K2MoO4 (dipotassium molybdate) (space group C2/m); hybrid DFT (HSE06); atomic volume: 19 A^3/atom; vs expt.: volume 18.21 Å³/atom (diffraction)
Na2ZnGeO4 (space group Pc); r2SCAN+rVV10; atomic volume: 13 A^3/atom; vs expt.: volume 13.26 Å³/atom (diffraction)
Ag2GeMgS4 (space group Pc); r2SCAN+rVV10; atomic volume: 22 A^3/atom
Rb4LaSb3O8 (space group P-3m1), no spin; DFT (r2SCAN); atomic volume: 21 A^3/atom